Simulation summary

La₂ZrInO (lanthanum zirconium indium oxide) (P4/mmm, no. 123) by GGA-PBEsol => formation energy -1.3 eV per atom
InAl₂NAs₂ (Cm, no. 8) by r²SCAN+SOC => volume 19 Å³ per atom
BAl₂As₃ (P3m1, no. 156) by HSE (remark: doubtful: it includes the strain energy of another functional's geometry) => formation energy -0.3 eV per atom
MgPb₄Se₂Te₃ (R3m, no. 160) by HISS => calculated band gap 1.2 eV
Be₂Cd₂STe₃ (Pmm2, no. 25) by HSE => calculated band gap 1.9 eV
TiNbAgAl₅ intermetallic (P4/mmm, no. 123), on the lattice of TiNbCuAl5 by vdW-DF-C09 => density of states within about 0.2 eV of the Fermi level 0.742 states/eV per atom
Na3Ti2CoO6 (C2/m) by r²SCAN => calculated band gap 0.7 eV
beta-ZrSi (Cmcm), +3% biaxial strain in the (010) plane by r²SCAN => volume 18 Å³ per atom; vs experiment: unstrained ZrSi (Cmcm): volume = 17.49 Å³/atom (diffraction)
FeSi-type RuSi (P213), -0.5% uniaxial strain along [110] by TPSSh => calculated band gap 0.7 eV; vs experiment: unstrained RuSi (P213): band gap = 0.31 eV (activated resistivity)
CoNi₅ intermetallic (P4/mmm, no. 123) by GGA-PBEsol => bulk modulus 234 GPa
K₂NaLiZn₂Se₄ (C222, no. 21) by PET-OMat-S (machine-learned potential) => formation energy -1.0 eV per atom
ZrNb4VN6 (R3) by PET-OMat-S (machine-learned potential) (remark: without LO-TO splitting) => highest zone-center phonon 651 cm⁻¹